{"compound": "Ti4Ru5Si", "space_group": "No. 123", "method": "r2SCAN", "shear modulus [GPa]": 124, "Young's modulus [GPa]": 317, "transverse contraction ratio": 0.28, "calculated density [g/cm^3]": 8.61, "inverse volume compressibility [GPa]": 241, "universal elastic anisotropy index": 0.35}
{"compound": "trivanadium pentoxide", "space_group": "No. 2", "method": "r2SCAN+U", "shear modulus [GPa]": 92.3, "Young's modulus [GPa]": 242, "transverse contraction ratio": 0.31, "calculated density [g/cm^3]": 4.69, "inverse volume compressibility [GPa]": 210, "universal elastic anisotropy index": 0.24, "experimental value": "V3O5 (low-temperature phase, P2/c): density 4.72 g/cm³ (298 K, calculated from X-ray cell); V3O5 (phase not stated): bulk modulus 269 GPa (single crystal, isothermal, linear P-V fit to 5.5 GPa, static compression)"}
{"compound": "molybdenum dioxydibromide", "space_group": "No. 9", "method": "r2SCAN+rVV10", "shear modulus [GPa]": 15.3, "Young's modulus [GPa]": 39.0, "transverse contraction ratio": 0.28, "calculated density [g/cm^3]": 4.27, "inverse volume compressibility [GPa]": 24.3, "universal elastic anisotropy index": 1.4}
{"compound": "La2Pd2Cu3", "space_group": "No. 12", "method": "r2SCAN", "shear modulus [GPa]": 23.1, "Young's modulus [GPa]": 62.8, "transverse contraction ratio": 0.36, "calculated density [g/cm^3]": 8.03, "inverse volume compressibility [GPa]": 68.9, "universal elastic anisotropy index": 1.3}
{"compound": "Ta4Co5", "space_group": "No. 139", "method": "r2SCAN", "shear modulus [GPa]": 87.3, "Young's modulus [GPa]": 231, "transverse contraction ratio": 0.32, "calculated density [g/cm^3]": 13.6, "inverse volume compressibility [GPa]": 217, "universal elastic anisotropy index": 0.76}
{"compound": "ZrTaTe4", "space_group": "No. 164", "method": "r2SCAN+rVV10", "shear modulus [GPa]": 22.6, "Young's modulus [GPa]": 54.4, "transverse contraction ratio": 0.21, "calculated density [g/cm^3]": 7.51, "inverse volume compressibility [GPa]": 28.7, "universal elastic anisotropy index": 1.2}
{"compound": "Tl3Ga9O2S13", "space_group": "No. 174", "method": "r2SCAN", "shear modulus [GPa]": 17.9, "Young's modulus [GPa]": 46.5, "transverse contraction ratio": 0.30, "calculated density [g/cm^3]": 4.68, "inverse volume compressibility [GPa]": 38.4, "universal elastic anisotropy index": 0.40}
{"compound": "β-triniobium octabromide", "method": "r2SCAN+rVV10", "shear modulus [GPa]": 18.4, "Young's modulus [GPa]": 46.3, "transverse contraction ratio": 0.26, "calculated density [g/cm^3]": 5.38, "inverse volume compressibility [GPa]": 26.8, "universal elastic anisotropy index": 4.5, "experimental value": "density 5.404 g/cm³ (β, X-ray density)"}
{"compound": "Ca2PdIn", "space_group": "No. 123", "method": "r2SCAN", "shear modulus [GPa]": 20.9, "Young's modulus [GPa]": 54.7, "transverse contraction ratio": 0.31, "calculated density [g/cm^3]": 5.04, "inverse volume compressibility [GPa]": 47.0, "universal elastic anisotropy index": 1.6}
{"compound": "Ca2Pt7ZnP3", "space_group": "No. 119", "method": "r2SCAN", "shear modulus [GPa]": 54.9, "Young's modulus [GPa]": 148, "transverse contraction ratio": 0.35, "calculated density [g/cm^3]": 12.3, "inverse volume compressibility [GPa]": 166, "universal elastic anisotropy index": 0.01}
{"compound": "VNi6Ge", "space_group": "P4/mmm", "method": "r2SCAN", "shear modulus [GPa]": 99.5, "Young's modulus [GPa]": 260, "transverse contraction ratio": 0.31, "calculated density [g/cm^3]": 9.02, "inverse volume compressibility [GPa]": 224, "universal elastic anisotropy index": 0.54}
{"compound": "CuHg2GaSe4", "space_group": "No. 121", "method": "r2SCAN+rVV10", "shear modulus [GPa]": 18.7, "Young's modulus [GPa]": 50.9, "transverse contraction ratio": 0.36, "calculated density [g/cm^3]": 7.05, "inverse volume compressibility [GPa]": 60.5, "universal elastic anisotropy index": 0.83}
{"compound": "Sr2NiSbN", "space_group": "No. 123", "method": "r2SCAN", "shear modulus [GPa]": 40.1, "Young's modulus [GPa]": 100, "transverse contraction ratio": 0.25, "calculated density [g/cm^3]": 5.36, "inverse volume compressibility [GPa]": 62.3, "universal elastic anisotropy index": 0.97}
{"compound": "SrGe3Se4", "space_group": "No. 6", "method": "r2SCAN+rVV10", "shear modulus [GPa]": 23.3, "Young's modulus [GPa]": 58.1, "transverse contraction ratio": 0.25, "calculated density [g/cm^3]": 5.24, "inverse volume compressibility [GPa]": 37.6, "universal elastic anisotropy index": 1.2}
{"compound": "CeScSi", "space_group": "No. 139", "method": "r2SCAN", "shear modulus [GPa]": 41.1, "Young's modulus [GPa]": 101, "transverse contraction ratio": 0.23, "calculated density [g/cm^3]": 4.77, "inverse volume compressibility [GPa]": 61.4, "universal elastic anisotropy index": 0.36}
{"compound": "EuPd", "space_group": "No. 63", "method": "r2SCAN", "shear modulus [GPa]": 23.3, "Young's modulus [GPa]": 61.3, "transverse contraction ratio": 0.31, "calculated density [g/cm^3]": 8.64, "inverse volume compressibility [GPa]": 54.7, "universal elastic anisotropy index": 0.41}
{"compound": "behoite (beryllium dihydroxide)", "method": "r2SCAN", "shear modulus [GPa]": 41.7, "Young's modulus [GPa]": 101, "transverse contraction ratio": 0.21, "calculated density [g/cm^3]": 1.97, "inverse volume compressibility [GPa]": 56.1, "universal elastic anisotropy index": 0.83, "experimental value": "density 1.92 g/cm³ (behoite (β), natural mineral)"}
{"compound": "iridium(III) sulfate", "space_group": "No. 148", "method": "r2SCAN", "shear modulus [GPa]": 40.2, "Young's modulus [GPa]": 103, "transverse contraction ratio": 0.28, "calculated density [g/cm^3]": 5.22, "inverse volume compressibility [GPa]": 78.5, "universal elastic anisotropy index": 1.1}
{"compound": "Zr5Pb3Sn", "space_group": "No. 193", "method": "r2SCAN", "shear modulus [GPa]": 62.6, "Young's modulus [GPa]": 156, "transverse contraction ratio": 0.25, "calculated density [g/cm^3]": 9.57, "inverse volume compressibility [GPa]": 104, "universal elastic anisotropy index": 0.05}
{"compound": "CaCr2(P2O7)2", "space_group": "P1", "method": "r2SCAN+U", "shear modulus [GPa]": 57.9, "Young's modulus [GPa]": 143, "transverse contraction ratio": 0.24, "calculated density [g/cm^3]": 3.32, "inverse volume compressibility [GPa]": 85.6, "universal elastic anisotropy index": 1.1}
{"compound": "rhombohedral boron monosulfide", "method": "r2SCAN+rVV10", "shear modulus [GPa]": 48.6, "Young's modulus [GPa]": 115, "transverse contraction ratio": 0.18, "calculated density [g/cm^3]": 2.59, "inverse volume compressibility [GPa]": 33.1, "universal elastic anisotropy index": 12, "experimental value": "bulk modulus 42.2 GPa (rhombohedral r-BS, powder, 300 K, synchrotron X-ray diffraction in diamond anvil cell)"}
{"compound": "Zr3CuAl3Ge2", "space_group": "P-62m", "method": "r2SCAN", "shear modulus [GPa]": 74.0, "Young's modulus [GPa]": 186, "transverse contraction ratio": 0.26, "calculated density [g/cm^3]": 6.10, "inverse volume compressibility [GPa]": 129, "universal elastic anisotropy index": 0.34}
{"compound": "BaPd2Ga3", "space_group": "No. 63", "method": "r2SCAN", "shear modulus [GPa]": 33.5, "Young's modulus [GPa]": 88.9, "transverse contraction ratio": 0.33, "calculated density [g/cm^3]": 7.71, "inverse volume compressibility [GPa]": 84.2, "universal elastic anisotropy index": 0.33}
{"compound": "BaMgZn2F8", "space_group": "No. 2", "method": "r2SCAN", "shear modulus [GPa]": 25.0, "Young's modulus [GPa]": 65.2, "transverse contraction ratio": 0.30, "calculated density [g/cm^3]": 4.36, "inverse volume compressibility [GPa]": 49.7, "universal elastic anisotropy index": 1.4}